Calculated properties

formula; space group; case; method; remark; result; measured
BaLuO6Br; P312; -; HSE06; -; calculated VBM–CBM gap 2.94 eV; -
Cu2 La2 Zn1; Immm, no. 71; -; LDA; doubtful: it includes the strain energy of another functional's geometry; formation energy -0.16 eV per atom; -
N1 V2 Zn1; R-3m, no. 166; -; HSE06; doubtful: it includes the strain energy of another functional's geometry; formation energy -0.68 eV per atom; -
Hf1 Ni1 S4 Zr1; Cm, no. 8; -; MACE-MPA-0+D3(BJ) (machine-learned potential); -; "G_H 44.46 GPa; isotropic Young's modulus in the Voigt–Reuss–Hill (VRH) scheme 114.8 GPa; highest Gamma-point phonon wavenumber of the calculated cell 385.9 cm^-1; mixing enthalpy with respect to Cm Zr2NiS4 and Cm Hf2NiS4 -0.160 meV/atom; Poisson's ratio (Hill) 0.291; longitudinal sound speed in the polycrystalline material 5.074 km s⁻¹"; -
Cd1 Cu2 S1 Se3 Sn1; Cm, no. 8; -; MACE-MPA-0 (machine-learned potential); -; "G_H 18.32 GPa; isotropic Young's modulus in the Voigt–Reuss–Hill (VRH) scheme 49.22 GPa; highest Gamma-point phonon wavenumber of the calculated cell 283.0 cm^-1; mixing enthalpy with respect to I-42m Cu2CdSnSe4 and I-42m Cu2CdSnS4 -0.184 meV/atom; Poisson's ratio (Hill) 0.343; longitudinal sound speed in the polycrystalline material 3.794 km s⁻¹"; -
MgTiO3 (magnesium metatitanate); R32, no. 155; -; PET-OMAD-S (machine-learned potential); without LO-TO splitting; highest-frequency Γ mode without LO–TO splitting 760 cm^-1; MgTiO3 (R-3): highest zone-centre phonon 714 cm⁻¹ (powder, 293 K, Raman spectroscopy)
Ba2InO3Br; P4/nmm; -1% biaxial strain in the (001) plane; r2SCAN; -; average volume per atom 20.1 Å³ per atom; -
C1 Hf1 Ru1; P-62m, no. 189; -; MS0; -; density of states within about 0.2 eV of the Fermi energy 0.505 states/eV per atom; -
In2O3; Pbcn; -; r2SCAN+D4; -; average volume per atom 12.3 Å³ per atom; In2O3 (R-3c): volume 12.61 Å³/atom (diffraction)
Br1 I1 O1 Sr2; C2/m, no. 12; -; HSE06; -; calculated VBM–CBM gap 4.77 eV; -
As2 B5 Bi2 Sb1; R3m, no. 160; (0001) in-plane biaxial strain of -1%; r2SCAN; -; "lattice parameter a 3.616 Å; cell parameter along the c axis 44.99 Å; mass density 7.271 g/cc; mean distance to the closest neighbouring atom 2.160 Å; shortest center-to-vertex distance in the Sb coordination polyhedron 2.233 Å; distance from antimony to the furthest atom in its first coordination sphere 2.240 Å"; -
Hf1 O4 Pt1; I4_1md, no. 109; using the GePtO4 cell parameters; SevenNet-l3i5+D3(BJ) (machine-learned potential); without LO-TO splitting; highest-frequency Γ mode without LO–TO splitting 955 cm^-1; -
Ga1 Hf4 O2 Zn1; P-6m2, no. 187; -; SevenNet-0 (machine-learned potential); -; "G_H 69.06 GPa; isotropic Young's modulus in the Voigt–Reuss–Hill (VRH) scheme 181.3 GPa; C11 224.1 GPa; C12 100.8 GPa; C13 138.3 GPa; C33 272.1 GPa"; -
Ga1 Ge1 Na1 O4; I-4, no. 82; -; MS1; -; m_h* (harmonic average over directions) 2.704 m0; -
As1 Cd1 In1 Te1; R3m, no. 160; -; PBEsol; -; average volume per atom 31.1 Å³ per atom; -
Mg2ZnS3; Cc; -; HSE06; -; calculated minimum vertical band gap 4.102 eV; -
Na2CoSnI6; R3; -; MACE-MPA-0 (machine-learned potential); -; bulk modulus K 18 GPa; -
BaMgBiF; P4/nmm; -; WC; -; formation energy -1.89 eV per atom; -
Hf3PtCu2; P4/mmm; -; SevenNet-l3i5 (machine-learned potential); -; "C44 45.67 GPa; Poisson's ratio (Hill) 0.401; longitudinal sound speed in the polycrystalline material 3.758 km s⁻¹; v_t (polycrystal) 1.527 km s⁻¹; Debye temperature (elastic) 198.1 K"; -
Ba1 Cu1 Ni1 Si1; P-6m2, no. 187; -; PBEsol; -; "lowest ω_opt(Γ) (< 0 if imaginary) 36.24 cm^-1; phonon-limited in-plane resistivity ρ_ab at 300 K 15.27 μΩ·cm; 300 K lattice-scattering resistivity along c 154.3 μΩ·cm; EPC constant λ 0.366; average distance an electron travels between collisions at 300 K 6.476 nm"; -
S5 Se3 Sn3 Ta1; Pm, no. 6; using the VSn3S5Se3 cell parameters; r2SCAN+rVV10; without LO-TO splitting; highest-frequency Γ mode without LO–TO splitting 343 cm^-1; -
AlB4N5; I-4; +1.5% biaxial strain in the (001) plane; PET-MAD-S 1.6 (machine-learned potential); -; "direction-averaged lattice contribution to the thermal conductivity at 300 K 163.9 W/m-K; κ_L (⊥ c, 300 K) 165.3 W/m-K; lattice thermal conductivity parallel to c (300 K) 161.0 W/m-K; directionally averaged lattice thermal conductivity at 300 K without isotope scattering 176.7 W/m-K"; -
L12 PtCu3; -; pressure: 3 GPa; PBEsol; -; average volume per atom 12.2 Å³ per atom; -
Pb2Fe2OS2F2; I4/mmm; -2% biaxial strain in the (001) plane; PBEsol; -; lowest ω_opt(Γ) (< 0 if imaginary) 48.01 cm^-1; -
Al1 Zn3; Cmmm, no. 65; -; PBEsol; without LO-TO splitting; highest-frequency Γ mode without LO–TO splitting 276 cm^-1; -
Mg2Zn4SeS4Te; P3; -; PET-MAD-S 1.6 (machine-learned potential); -; bulk modulus K 61 GPa; -
Ba2OsBiO6; R-3; +0.75% uniaxial strain along [1-100]; PBEsol; "not the ground state; without LO-TO splitting"; highest-frequency Γ mode without LO–TO splitting 714 cm^-1; -
Al1 Ir4 Si2 Sn1 Sr4; I4mm, no. 107; -; PBEsol; -; average volume per atom 23.1 Å³ per atom; -
C4 Si3 Ti1; P3m1, no. 156; uniaxially strained by +2.4% along [1-100]; r2SCAN; -; avg. transverse strain ε_T -0.401 %; -
B1 lithium fluoride; -; (110) in-plane biaxial strain of -0.8%; HSE06+BSE; -; "binding energy E_b of the lowest-energy direct exciton 2.136 eV; lowest bright exciton energy 9.422 eV; n at 589 nm including e–h interaction 1.480"; unstrained LiF (Fm-3m): exciton binding energy 1600 meV, refractive index 1.39 (visible spectrum)
Li1 O2 Ta1; P6_3/mmc, no. 194; -; PBEsol; -; calculated minimum vertical band gap 1.929 eV; -
Hf2RhAl3; R-3m; -; MACE-MPA-0 (machine-learned potential); -; "G_H 79.37 GPa; isotropic Young's modulus in the Voigt–Reuss–Hill (VRH) scheme 199.7 GPa; C11 233.8 GPa; C12 84.86 GPa; C13 90.19 GPa; C33 241.7 GPa"; -